Computed values

Task: estimate the HISS result for ordered Hf0.25Zr0.25Ti0.5N (#65) (remark: doubtful: the k-mesh, or the interpolation on it, may be too coarse).
Answer: electronic density of states near the Fermi level (within about 0.2 eV) 0.308 states/eV per atom

Q: What does GGA-PBEsol give for TiSi (P4/mmm) (remark: doubtful)?
A: The electronic density of states near the Fermi level (within about 0.2 eV) is 0.517 states/eV per atom.

Q: What does mTASK give for VMgO3 (#63) (+1.6% biaxial strain in the (100) plane)?
A: The calculated energy band gap is 2.26 eV.

Q: What does r²SCAN give for ordered Mg0.5Cd0.25Zn0.25Te (#115) (+3% biaxial strain in the (110) plane, other dimensions held)?
A: The calculated energy band gap is 1.76 eV.

Q: What does HSE give for BaSrCaFeO6 (F-43m)?
A: The volume per atom is 13.4 Å^3/atom.

Task: estimate the HSE result for HfCdO3 (#148) (+1.6% biaxial strain in the (10-10) plane).
Answer: calculated smallest valence-to-conduction band gap at the same k-point 4.565 eV, E_strain 4.329 meV/atom and average in-plane stress (σxx + σyy)/2 (tensile > 0) 3.204 GPa

Task: estimate the GGA-PBEsol result for La2AsTe (P4/mmm).
Answer: compression modulus 68 GPa

Q: What does r²SCAN+rVV10 give for ZnPdRhLi (#216)?
A: The volume per atom is 12.9 Å^3/atom.

Q: What does r²SCAN give for NaMg2InSe2S2 (Fmm2)?
A: The electron effective mass m* is 0.27 mₑ.

Task: estimate the GGA-PBEsol result for TiLi2Cs2Te4 (#21).
Answer: electron effective mass m* 1.67 mₑ

Task: estimate the HSE result for 2H-AlCuO2.
Answer: cell parameter a 2.855 angstrom, lattice constant c 11.29 angstrom, theoretical density 5.108 g cm⁻³, mean nearest-neighbour distance 1.873 angstrom, minimum first-shell distance around O 1.861 angstrom and distance from O to its farthest first-shell neighbor 1.908 angstrom
In the lab, it shows a = 2.858, c = 11.293 Å (diffraction). In the lab, AlCuO2 (rhombohedral, R-3m) shows a density of 5.104 g/cm³ (X-ray).

Task: estimate the GGA-PBEsol result for Ag2ZrCl6 (R-3).
Answer: calculated smallest valence-to-conduction band gap at the same k-point 2.496 eV

Q: What does r²SCAN+rVV10 give for PNO2F6 (C2/m)?
A: The volume per atom is 11.4 Å^3/atom.

Q: What does GGA-PBEsol give for Lu3Sb2S (#164)?
A: The (ρλ)_ab is 21.26 10⁻¹⁶ Ω m², the ρ0λ along c is 46.35 10⁻¹⁶ Ω m², the Voigt-Reuss-Hill Poisson ratio ν_VRH is 0.248, the polycrystalline longitudinal elastic wave velocity vl is 3.886 km/s, the isotropic aggregate VS is 2.250 km/s and the Debye temperature from elastic wave velocities is 257.5 K.

Task: estimate the GGA-PBEsol result for SnSrO3 (#74) (+2.25% shear strain between [010] and [100]).
Answer: lowest zone-center optical phonon frequency (negative if imaginary) 75.70 cm-1, average high-frequency dielectric constant 4.474 and long-wavelength refractive index n∞ averaged over polarisation directions 2.115

Q: What does LDA+U give for Au3PSe4 (#121)?
A: The calculated energy band gap is 0.00 eV.

Task: estimate the HSE result for rucklidgeite (Bi2PbTe4).
Answer: calculated energy band gap 1.00 eV
In experiments on Bi2PbTe4 (R-3m), the band gap is 0.23 eV (an indirect gap, at 17 K, by angle-resolved photoemission, on a single crystal).

Q: What does r²SCAN give for zinc-blende BeSe (+2.25% shear strain between [001] and [110])?
A: The calculated smallest valence-to-conduction band gap at the same k-point is 4.867 eV.
In experiments on unstrained BeSe (zincblende, F-43m), the smallest direct gap is 5.5 eV (direct gap at zone centre).

Q: What does HSE give for MnNb2Ta (#71)?
A: The lowest zone-center optical phonon frequency (negative if imaginary) is 135.2 cm-1.

Task: estimate the OFR2 result for Ti4SnN2O (P-6m2).
Answer: electronic density of states near the Fermi level (within about 0.2 eV) 0.533 states/eV per atom

Q: What does r²SCANh give for B2 BaTe (at 3 GPa)?
A: The volume per atom is 35.3 Å^3/atom.
In experiments on BaTe (Fm-3m) at ambient pressure, the volume is 42.62 Å³/atom (diffraction).

Q: What does HSE give for RuSi (R-3m)?
A: The calculated energy band gap is 0.00 eV.
Experiment gives RuSi (P213) a band gap of 0.31 eV (activated resistivity).

Q: What does r²SCAN give for GaMoNbSc (#99)?
A: The E_f is -0.30 eV/atom.

Q: What does MS-B86bl give for TiSi5C6 (P3m1)?
A: The E_f is -0.21 eV/atom.

Q: What does M05-2X give for InNbO3 (P4mm)?
A: The calculated smallest valence-to-conduction band gap at the same k-point is 4.650 eV.

Q: What does HSE give for ordered Ta0.5Nb0.5Mo5 (#12)?
A: The volume per atom is 15.8 Å^3/atom.

Task: estimate the rev-vdW-DF2 result for InYSe3 (#156).
Answer: E_f -1.23 eV/atom

Task: estimate the LDA result for BaO3 (#41).
Answer: volume per atom 15.8 Å^3/atom

Task: estimate the HSE result for Ga2B4As3Sb3 (#156) (+1% biaxial strain in the (0001) plane).
Answer: volume per atom 19.1 Å^3/atom

Q: What does MACE-MPA-0+D3(BJ) (machine-learned potential) give for ordered CoPSe0.25S0.75 (#146) (+2.4% biaxial strain in the (10-10) plane, other dimensions held)?
A: The E_strain is 18.14 meV/atom and the average in-plane stress (σxx + σyy)/2 (tensile > 0) is 8.499 GPa.

Q: What does GGA-PBEsol give for LiCd2AlS4 (I-42m)?
A: The E_f is -0.97 eV/atom.

Task: estimate the LAK result for ReSSe (#216).
Answer: calculated energy band gap 0.69 eV
In experiments on ReSSe (alloy, P-1), the optical gap is 1.39 eV (exciton peak in optical absorption).